Computed values

At the DFT-PBE level, LuFe6Sn6 (space group P6/mmm) shows a ΔE_f of -0.09 eV per atom. At the DFT-PBE level, CaLaNi2S6 (space group Fm-3m) shows a ΔE_f of -0.88 eV per atom. According to MACE-MPA-0 (machine-learned potential), BaCaZr2O6 (space group Imm2) has a ΔE_f of -3.36 eV per atom. According to DFT-PBEsol, TiNbN2 (space group P4/mmm) (remark: doubtful: it includes the strain energy of another functional's geometry) has a ΔE_f of -1.77 eV per atom. According to WC, SnWTe4 (space group P2/m) (remark: doubtful: it includes the strain energy of another functional's geometry) has a ΔE_f of 0.05 eV per atom. According to DFT-PBE, Ag2HfMoO6 (space group R-3) (remark: doubtful: it includes the strain energy of another functional's geometry) has a ΔE_f of -1.72 eV per atom. According to DFT-PBE, Co2FeSi (space group Fm-3m) has a ΔE_f of -0.36 eV per atom. When it is measured, the formation enthalpy is -154 kJ/mol (powder, 298 K, high-temperature direct synthesis calorimetry). At the TPSS level, Ta2SSe3 (space group R3m) (remark: doubtful: it includes the strain energy of another functional's geometry) shows a ΔE_f of -0.87 eV per atom. At the DFT-PBE level, PtCuNi (space group F-43m) (remark: doubtful: it includes the strain energy of another functional's geometry) shows a ΔE_f of 0.41 eV per atom. At the SevenNet-l3i5 (machine-learned potential) level, FePtNi6 (space group P4/mmm) shows a ΔE_f of -0.09 eV per atom. According to MACE-MPA-0 (machine-learned potential), Cd3ZnTe4 (space group Cm) has a ΔE_f of -0.49 eV per atom. According to MACE-MPA-0+D3(BJ) (machine-learned potential), W3MoSe5Te3 (space group Pm) has a ΔE_f of -0.42 eV per atom. According to DFT-PBEsol, PdNi7 (space group C2/m) has a ΔE_f of 0.03 eV per atom. At the DFT-PBE level, L21 TiRu2Al shows a ΔE_f of -0.74 eV per atom. According to MACE-MPA-0 (machine-learned potential), HfTaC2 (space group R-3m) has a ΔE_f of -0.90 eV per atom. According to AM05, NaCu2 (space group Fd-3m) has a ΔE_f of 0.19 eV per atom.